{"compound": "CaC2", "space_group": "Cmcm", "system": "(001) surface, 11.9 Å film", "method": "DFT-PBE", "theoretical bandgap [eV]": 0.0}
{"compound": "YScInN3", "system": "(010) surface slab, slab thickness of about 7 Å, indexed in the ordered cell, Y atoms nearest the surface replaced with Al", "method": "hybrid DFT (HSE06)", "ionisation energy [eV]": 5.2}
{"compound": "Al5InGa2Te3Se5", "space_group": "Pm", "method": "r2SCAN+D3(BJ)", "average volume per atom [A^3/atom]": 28}
{"compound": "BiSbS3", "space_group": "C2/m", "system": "2D slab, 2 monolayers", "method": "PBEsol+D3", "direction-averaged hole mass m_h (harmonic mean) [mₑ]": 0.767}
{"compound": "cupric selenide", "space_group": "F-43m", "system": "(110) surface, 3.8 Å thick film", "method": "PBE+D3", "remark": "doubtful: it includes the strain energy of another functional's geometry", "γ_surf [J/m^2]": 0.7}
{"compound": "BiSb3Se2Te4", "space_group": "Pm", "method": "SevenNet-l3i5+D3(BJ) (machine-learned potential)", "formation energy per atom [eV per atom]": -0.2}
{"compound": "VSn2S3Se3", "space_group": "Cm", "system": "sheet, 1 layer", "method": "PBE+D3(BJ)", "average nearest-neighbor distance [Å]": 2.495, "vertical distance between the top and bottom atoms [Å]": 3.198, "lattice parameter a [Å]": 3.593, "unit-cell parameter b [Å]": 19.43}
{"compound": "Nb4V2C3", "space_group": "C2/m", "system": "W at the vanadium position, 12.5% W substitution", "method": "DFT (r2SCAN)", "lattice parameter a [Å]": 15.90, "unit-cell parameter b [Å]": 3.063, "c lattice constant [Å]": 4.864, "mean distance between the dopant and its 3 nearest neighbours [Å]": 2.118, "ΔV/V (per-atom volumes) [%]": 0.370}
{"compound": "BiSbSeTe2", "space_group": "C2/m", "system": "2D slab, 2 monolayers", "method": "PBEsol+D3(BJ)", "ionisation energy [eV]": 4.9}
{"compound": "CeAgZnAs2", "space_group": "P3m1", "system": "neutral Ag antisite on the As site (4-fold site), 30-atom cell, μ_i = μ_i(pure element)", "method": "PET-OMat-S (machine-learned potential)", "energy of formation [eV]": 2.3}
{"compound": "tetragonal AgI", "space_group": "P4/nmm", "observed": "AgI (P6mm): volume = 34.45 Å³/atom (diffraction)", "method": "PBE+D4", "average volume per atom [A^3/atom]": 30}
{"compound": "W2NbMoGe2Si6", "space_group": "Pm", "method": "DFT-PBE", "remark": "doubtful: it includes the strain energy of another functional's geometry", "formation energy per atom [eV per atom]": -0.3}
{"compound": "Na2Pt", "space_group": "P63/mmc", "system": "(10-10) surface, 16.9 Å film", "method": "PET-OMat-S (machine-learned potential)", "γ_surf [J/m^2]": 0.5}
{"compound": "Ta2PdS6", "space_group": "C2/m", "system": "2D slab, number of layers: 1", "method": "PET-OMAD-S (machine-learned potential)", "remark": "doubtful: it includes the strain energy of another functional's geometry", "formation energy per atom [eV per atom]": -0.9}
{"compound": "K2PbSiTe4", "space_group": "C2/m", "system": "(010) surface, 4.2 Å thick film", "method": "DFT-PBE", "γ_surf [J/m^2]": 0.0}
{"compound": "TaNbCN", "space_group": "Pmm2", "method": "DFT (r2SCAN)", "average DOS within approximately ±0.4 eV of the Fermi level [states/eV per atom]": 0.499}
{"compound": "HfMoP2", "space_group": "Imm2", "system": "(010) surface, 3.4 Å film", "method": "DFT-PBE", "γ_surf [J/m^2]": 1.9}
{"compound": "GaAlN2", "space_group": "P3m1", "system": "neutral vacancy on the Al sublattice, 36-atom supercell", "method": "DFT (LDA)", "remark": "doubtful: the moment doesn't fit the electron count, so bands are partly filled on this k-mesh", "net spin magnetization integrated over the cell [μB]": 1.724, "largest atomic spin magnetic moment [μB]": 0.335}
{"compound": "SnGe", "space_group": "Imm2", "system": "(010) surface, hydrogen-terminated film, 6.6 Å thick", "method": "DFT-PBEsol", "ionisation energy [eV]": 4.5}
{"compound": "Ti8C5", "space_group": "R-3m", "system": "neutral O interstitial, 26-atom cell, from the pure elements", "method": "SevenNet-l3i5 (machine-learned potential)", "energy of formation [eV]": -4.7}
{"compound": "PbSi3GeC5", "space_group": "R3m", "method": "r2SCAN+rVV10", "theoretical bandgap [eV]": 0.4}
{"compound": "B2AsSb", "space_group": "R3m", "system": "(11-20) surface, 8.9 Å thick film", "method": "DFT-PBEsol", "theoretical bandgap [eV]": 0.2}
{"compound": "indium monobismuthide", "space_group": "P4/nmm", "system": "(100) surface, 12.2 Å thick film", "method": "DFT-PBE", "remark": "doubtful", "average DOS within approximately ±0.2 eV of the Fermi level [states/eV per atom]": 0.534}
{"compound": "NaCl-type thorium nitride", "observed": "formation enthalpy = -93.5 kcal/mol (single crystal, 298 K)", "method": "r2SCAN+rVV10", "remark": "doubtful: it includes the strain energy of another functional's geometry", "formation energy per atom [eV per atom]": -1.9}